Computed values

beryllium zinc oxide BeZn₃O₄ (space group Pmn2₁), Cd atom occupying a Zn lattice site (site 2 of 2), substitution level 1/12
functional: r2SCAN
a-axis lattice constant: 6.192 Å
unit cell dimension b: 5.399 Å
cell parameter along the c axis: 5.046 Å
average of the 4 shortest interatomic distances from the doping site: 2.154 Å
ΔV_atom/V_atom: 2.097 %

rhenium chromium silicide Re₄CrSi₃ (space group I4/mcm)
functional: r2SCAN
a-axis lattice constant: 9.407 Å
cell parameter along the c axis: 4.737 Å
crystallographic density Dx: 13.96 g/cm³
average nearest-neighbor distance ⟨dNN⟩: 2.448 Å
average distance from Cr to its 6 nearest neighbors: 2.458 Å

AmF₂O₂Rb (space group R3̄m)
functional: PBEsol
a-axis lattice constant: 4.230 Å
cell parameter along the c axis: 19.78 Å
crystallographic density Dx: 6.474 g/cm³
average nearest-neighbor distance ⟨dNN⟩: 2.208 Å
minimum atomic pair distance r_min: 1.829 Å

ordered Zr₀.₂₅Ti₀.₇₅V₂ (space group P3m1)
functional: r2SCAN
a-axis lattice constant: 5.105 Å
cell parameter along the c axis: 8.047 Å

MgWPt2 (space group P4/mmm), Pb substituting for Mg, 1 in 8
functional: r2SCAN
a-axis lattice constant: 2.808 Å
cell parameter along the c axis: 7.970 Å
average of the 12 shortest interatomic distances from the doping site: 2.890 Å
ΔV_atom/V_atom: 1.683 %

NiAsS (space group Pca21)
functional: r2SCAN
a-axis lattice constant: 5.677 Å
unit cell dimension b: 5.677 Å
cell parameter along the c axis: 5.667 Å
crystallographic density Dx: 6.025 g/cm³
average nearest-neighbor distance ⟨dNN⟩: 2.311 Å
minimum atomic pair distance r_min: 2.304 Å
observed: NiAsS (gersdorffite, P213): density = 5.964 g/cm³ (299 K, X-ray diffraction)

Cr-Fe-Co compound CrFeCo₂ (space group P4/mmm)
functional: r2SCAN
remark: doubtful
a-axis lattice constant: 3.567 Å
cell parameter along the c axis: 3.585 Å

As₂CdGeRb (space group P1̄)
functional: HSE06
a-axis lattice constant: 8.466 Å
unit cell dimension b: 8.616 Å
cell parameter along the c axis: 8.809 Å
crystallographic density Dx: 4.886 g/cm³
average nearest-neighbor distance ⟨dNN⟩: 2.696 Å
minimum atomic pair distance r_min: 2.427 Å
observed: a = 8.269, b = 8.452, c = 8.735 Å (single crystal, 173 K, single-crystal X-ray diffraction, on the paper's own axes)

Ru-Fe-Co-Ga compound RuFeCoGa (space group F4̄3m), Zn atom occupying a Co lattice site, 25% Zn-doped
functional: r2SCAN
a-axis lattice constant: 5.880 Å
average of the 8 shortest interatomic distances from the doping site: 2.599 Å
ΔV_atom/V_atom: 1.733 %

fluorite O₂Pu, Cl atom occupying an O lattice site, substitution level 1/16
functional: PBEsol
a-axis lattice constant: 5.404 Å
average of the 4 shortest interatomic distances from the doping site: 2.487 Å
ΔV_atom/V_atom: 5.103 %

iron aluminum germanide Fe₂AlGe (space group P4/mmm), Ru atom occupying a Fe lattice site, substitution level 1/16
functional: r2SCAN
remark: doubtful: the cells may be in different spin or electronic states, so their differences needn't come from the stated change
a-axis lattice constant: 4.055 Å
cell parameter along the c axis: 2.900 Å
average of the 8 shortest interatomic distances from the doping site: 2.526 Å
ΔV_atom/V_atom: 4.824 %

Cr-Ir compound CrIr₂, film, in (001) orientation,, film thickness ca. 8 Å, {0001} surface in the underlying hexagonal setting
functional: PBEsol
a-axis lattice constant: 2.681 Å
unit cell dimension b: 13.86 Å
average nearest-neighbor distance ⟨dNN⟩: 2.540 Å
distance between the outermost atomic planes: 6.382 Å

AsIn₆P₂Sb₃ (space group Pm)
functional: r2SCAN
a-axis lattice constant: 7.691 Å
unit cell dimension b: 4.427 Å
cell parameter along the c axis: 10.85 Å

ordered Rb₀.₅Cs₀.₅Au₂As₀.₅P₀.₅ (space group F222)
functional: r2SCAN
a-axis lattice constant: 8.553 Å
unit cell dimension b: 8.559 Å
cell parameter along the c axis: 14.75 Å
crystallographic density Dx: 6.841 g/cm³
average nearest-neighbor distance ⟨dNN⟩: 2.723 Å
average distance from P to its 4 nearest neighbors: 2.327 Å

Cd7S6Se (space group P1), In substituting for Cd (site 4 of 7), 1 in 14
functional: r2SCAN
a-axis lattice constant: 4.209 Å
unit cell dimension b: 9.373 Å
cell parameter along the c axis: 10.26 Å
average of the 4 shortest interatomic distances from the doping site: 2.576 Å
ΔV_atom/V_atom: 1.209 %

hafnium titanium gallium antimonide Hf₃Ti₇Ga₃Sb₃ (space group P6̄2m)
functional: r2SCAN
a-axis lattice constant: 7.963 Å
cell parameter along the c axis: 5.347 Å

KCl3 (space group P-1), I substituting for Cl (4-fold site), 1 in 24
functional: r2SCAN
a-axis lattice constant: 5.479 Å
unit cell dimension b: 6.158 Å
cell parameter along the c axis: 7.933 Å
average of the 2 shortest interatomic distances from the doping site: 2.566 Å
ΔV_atom/V_atom: 0.942 %

TlCoBiCl6 (space group P312)
functional: HSE06
a-axis lattice constant: 6.785 Å
cell parameter along the c axis: 7.137 Å

calcium oxide CaO, Sc atom occupying a Ca lattice site, 3.7% Sc-doped
functional: r2SCAN
a-axis lattice constant: 4.778 Å
average of the 6 shortest interatomic distances from the doping site: 2.226 Å
ΔV_atom/V_atom: -1.053 %

alpha-AgGaO2 (space group R-3m), Br substituting for O, 25% Br
functional: r2SCAN
a-axis lattice constant: 3.132 Å
cell parameter along the c axis: 20.97 Å
average of the 4 shortest interatomic distances from the doping site: 2.691 Å
ΔV_atom/V_atom: 23.39 %

ordered Sn₀.₅Si₃.₅Ge₃C (space group Cm), N atom occupying a C lattice site (4-fold site), substitution level 1/6
functional: PBEsol
a-axis lattice constant: 6.553 Å
unit cell dimension b: 3.786 Å
cell parameter along the c axis: 24.80 Å
⟨dNN⟩ at the dopant site: 1.821 Å
ΔV_atom/V_atom: 0.222 %

IrRhIn2 (space group Fm-3m)
functional: r2SCAN
a-axis lattice constant: 6.430 Å

Sr-Cu-In compound SrCuIn₃ (space group I4mm), Fe atom occupying a Cu lattice site, substitution level 1/5
functional: PBEsol
a-axis lattice constant: 4.575 Å
cell parameter along the c axis: 11.61 Å
average of the 5 shortest interatomic distances from the doping site: 2.603 Å
ΔV_atom/V_atom: 0.474 %

LaPt2Ag3 (space group P6/mmm)
functional: r2SCAN
a-axis lattice constant: 5.454 Å
cell parameter along the c axis: 4.637 Å

Y-Pd-Mg compound Y₃Pd₂Mg (space group P4/mmm)
functional: r2SCAN
a-axis lattice constant: 3.547 Å
cell parameter along the c axis: 11.25 Å
crystallographic density Dx: 5.908 g/cm³
average nearest-neighbor distance ⟨dNN⟩: 3.064 Å
average distance from Mg to its 14 nearest neighbors: 3.482 Å

iridium boride IrB (space group Cmcm), Mn atom occupying an Ir lattice site, substitution level 1/16
functional: r2SCAN
a-axis lattice constant: 3.983 Å
unit cell dimension b: 5.828 Å
cell parameter along the c axis: 3.894 Å
average of the 5 shortest interatomic distances from the doping site: 2.027 Å
ΔV_atom/V_atom: -1.719 %

Zr-Sn compound Zr₂Sn (space group P4/nmm)
functional: r2SCAN
a-axis lattice constant: 4.135 Å
cell parameter along the c axis: 8.072 Å

TiAl3-type InPd₃, Au atom occupying a Pd lattice site (site 1 of 2), substitution level 1/24
functional: r2SCAN
a-axis lattice constant: 4.139 Å
cell parameter along the c axis: 7.508 Å
average of the 12 shortest interatomic distances from the doping site: 2.855 Å
ΔV_atom/V_atom: 0.549 %

Au-Ag-Zn compound Au₂Ag₃Zn₆ (space group C2/m)
functional: r2SCAN
a-axis lattice constant: 12.70 Å
unit cell dimension b: 2.827 Å
cell parameter along the c axis: 10.24 Å
crystallographic density Dx: 10.16 g/cm³
average nearest-neighbor distance ⟨dNN⟩: 2.626 Å
lattice parameter β (conventional cell): 99.64 deg

magnesium tin zinc oxide MgSn₃Zn₂O₆ (space group Pmm2)
functional: HSE06+D3
remark: doubtful: a label or description may not fit the structure that was computed
a-axis lattice constant: 3.419 Å
unit cell dimension b: 11.08 Å
cell parameter along the c axis: 4.711 Å

Pt-Pd-Zn compound PtPd₉Zn₂ (space group P4/mmm), Ag atom occupying a Pd lattice site (site 1 of 4), substitution level 1/36
functional: r2SCAN
a-axis lattice constant: 3.883 Å
cell parameter along the c axis: 11.71 Å
average of the 12 shortest interatomic distances from the doping site: 2.793 Å
ΔV_atom/V_atom: 0.312 %

strontium titanium chromium oxide Sr₂TiCrO₆ (space group Fm3̄m), N atom occupying an O lattice site, substitution level 1/24
functional: r2SCAN
a-axis lattice constant: 7.736 Å
average of the 2 shortest interatomic distances from the doping site: 1.904 Å
ΔV_atom/V_atom: 0.662 %